DFT results

Q: What does PW91 give for C5Mo2TaW2 (space group P3m1, trigonal) (at 6 GPa)?
A: The D(E) averaged from about 0.2 eV below to about 0.2 eV above EF is 0.281 states/eV per atom.

Task: estimate the PW91 result for O6Sr2TiZr (space group P4/mbm, tetragonal).
Answer: enthalpy of formation -3.4 eV per atom

Q: What does PBEsol give for CdZnO2 (space group R-3m)?
A: The polycrystalline transverse sound velocity is 2.560 km s⁻¹ and the θD^el is 383.1 K.

Q: What does PET-OMat-S (machine-learned potential) give for AsGaInSb (space group R3m, rhombohedral) (+0.5% biaxial strain in the (0001) plane)?
A: The strain-induced change in total energy is 0.503 meV atom⁻¹ and the mean in-plane stress (negative in compression) is 0.530 GPa.

Task: estimate the r2SCAN+rVV10 result for chromia (space group R-3c, rhombohedral) (-1% biaxial strain in the (10-10) plane).
Answer: largest on-site spin moment 2.786 μ_B
Experimentally, unstrained Cr2O3 (R-3c) has an ordered moment of 2.76 μB (for Cr, extrapolated to 0 K).

Q: What does PBEsol give for Ga7P4Sb3 (space group Cm, monoclinic) (Cm order with 33% unlike pairs) (remark: doubtful: it includes the strain energy of another functional's geometry)?
A: The enthalpy of formation is -0.2 eV per atom.

Task: estimate the GW (G0W0@PBE) result for HfO8SiZr2 (space group C2/m, monoclinic).
Answer: calculated minimum vertical band gap 4.117 eV

Task: estimate the LDA result for scheelite-type INaO4 (space group I41/a, tetragonal) (at 6 GPa).
Answer: average volume per atom 12 Å3/atom
Experimentally, INaO4 (I41/a) at ambient pressure has a volume of 14.18 Å³/atom (diffraction).